Computed values

r2SCAN run on Ta₂NbMo₃ (R-3m) finished: density = 11.85 g/cm³, mean distance to the nearest neighbour = 2.781 Å, lattice constant a = 5.246 Å, lattice constant c = 13.10 Å, mean distance from the Ta site to its 16 nearest neighbours = 3.130 Å
GFN1-xTB (tight binding) run on epsilon-cobalt monosilicide, uniaxial strain ∥ [110]: +2.4%, transverse dimensions constant (remark: without LO-TO splitting) finished: top optical phonon = 395 cm⁻¹ [lab value: unstrained CoSi (P213): highest zone-centre phonon = 420 cm⁻¹ (single crystal, infrared reflectivity)]
LDA run on In₂AlN₂Sb (P3m1) (remark: doubtful) finished: density of states within about 0.2 eV of the Fermi level = 0.259 states/eV per atom
PBEsol run on Li₃GdAs₂ (P-3m1) finished: energy of formation = -1.0 eV per atom
TM run on Hf₂MoPt (P4/mmm) finished: density of states within about 0.2 eV of the Fermi level = 0.699 states/eV per atom, mean Fermi velocity = 4.085 10⁵ m/s
LDA run on MnNiIrSn (Pmmm) finished: volume = 14 Å³ per atom
PBEsol run on BaLaZr₂O₅ (P4/mmm) finished: energy of formation = -3.1 eV per atom
GW (G0W0 from r²SCAN) run on Ag₂CrInO₄ (C2/m) (remark: not the ground state) finished: theoretical band gap = 1.7 eV
PBEsol run on MgIr₂ (Fd-3m) finished: Drude plasma energy (mean over directions) = 3.815 eV, resistivity times mean free path, ρλ (mean over directions) = 11.19 10⁻¹⁶ Ω m², Poisson's ratio (Hill average) = 0.355, longitudinal speed of sound in a polycrystal = 4.653 km/s, transverse speed of sound in a polycrystal = 2.208 km/s, elastic Debye temperature = 292.4 K
PBEsol+SOC run on VRuIrPt (Pmmm), same cell size and shape as VFeIrPt finished: density of states within about 0.2 eV of the Fermi level = 0.587 states/eV per atom
PBEsol run on ScRhCuMg (F-43m) finished: bulk modulus = 112 GPa
PBEsol run on BaMgC₂O₆ (R-3) finished: elastic constant C33 = 69.58 GPa, elastic constant C44 = 20.30 GPa, Poisson's ratio (Hill average) = 0.314, longitudinal speed of sound in a polycrystal = 5.493 km/s, transverse speed of sound in a polycrystal = 2.860 km/s, elastic Debye temperature = 414.6 K
PBEsol run on Mg₂CoSn (P6₃/mmc), +1% uniaxial strain parallel to [11-20] finished: density of states within about 0.2 eV of the Fermi level = 0.582 states/eV per atom, energy relative to the unstrained cell = 0.777 meV/atom, uniaxial stress, positive in tension = 1.198 GPa
WC run on AgSn₂Sb (R-3m) finished: density of states within about 0.2 eV of the Fermi level = 0.430 states/eV per atom, mean Fermi velocity = 9.480 10⁵ m/s
PBEsol0 run on F (elemental fluorine) (P2₁/c) finished: theoretical band gap = 6.4 eV
PBEsol run on Pt₅Tl (Cmmm) (remark: without LO-TO splitting) finished: top optical phonon = 173 cm⁻¹
optB86b-vdW run on Ga₄AlSb₅ (I-4) (remark: doubtful: it includes the strain energy of another functional's geometry) finished: energy of formation = -0.1 eV per atom
PBEsol run on CsLi₂BiBr₆ (R-3) finished: volume = 36 Å³ per atom
PBEsol+SOC run on MnSbO₂I (P2₁/m) (remark: not the ground state) finished: largest spin moment on one atom = 4.355 μB, largest orbital moment on one atom, in size = 0.012 μB
PBEsol+D3(BJ) run on BeZnTe2 (R3m) finished: volume = 24 Å³ per atom
r²SCAN0 run on YScGe2O7 (C2) finished: theoretical smallest direct gap = 7.064 eV
HSE06 run on VMnGa (I4mm), -1.5% uniaxial strain along [001] finished: density of states within about 0.2 eV of the Fermi level = 0.563 states/eV per atom, mean Fermi velocity = 4.177 10⁵ m/s, energy relative to the unstrained cell = 1.805 meV/atom, uniaxial stress, positive in tension = -3.174 GPa
MACE-MPA-0 (machine-learned potential) run on Ca₂MgO₃ (Immm) finished: volume = 13 Å³ per atom
r2SCAN run on Ca₂SrBr₆ (P-62m) finished: lowest optical phonon at the zone centre (negative if imaginary) = -75.95 cm⁻¹, mean electronic relative permittivity = 3.643, long-wavelength refractive index (mean over directions) = 1.909, birefringence (extraordinary less ordinary index) = -0.009
r2SCAN run on GaAl4P5 (I-4), +1% biaxial strain in the (110) plane finished: energy relative to the unstrained cell = 2.118 meV/atom, mean in-plane stress, positive in tension = 1.641 GPa
PBEsol run on CdAl2Te4 (P-42m) finished: hole mass (harmonic mean over directions) = 0.579 m_e, shear modulus (Hill average) = 16.50 GPa, Young's modulus (Hill average) = 42.49 GPa, elastic constant C11 = 50.45 GPa, elastic constant C12 = 34.83 GPa
MACE-MPA-0 (machine-learned potential) run on W₂RhCo (I4/mmm) finished: elastic constant C44 = 162.2 GPa, Poisson's ratio (Hill average) = 0.306
MS2 run on Na2BiH (I4mm) finished: volume = 27 Å³ per atom
HSE06 run on CaAuGe (P-6m2) finished: theoretical band gap = 0.0 eV
PBEsol run on Sc₃Ag₂Ir (P-3m1) finished: volume = 18 Å³ per atom
r²SCAN+rVV10 run on Mo₄Pt₃Cu (Cmm2) (remark: doubtful: it includes the strain energy of another functional's geometry) finished: energy of formation = -0.2 eV per atom
HSE12+SOC run on Ba₂IrO₄ (I4/mmm), biaxially strained by +1% in the (110) plane finished: density of states within about 0.2 eV of the Fermi level = 0.162 states/eV per atom, energy relative to the unstrained cell = 2.034 meV/atom, mean in-plane stress, positive in tension = 2.079 GPa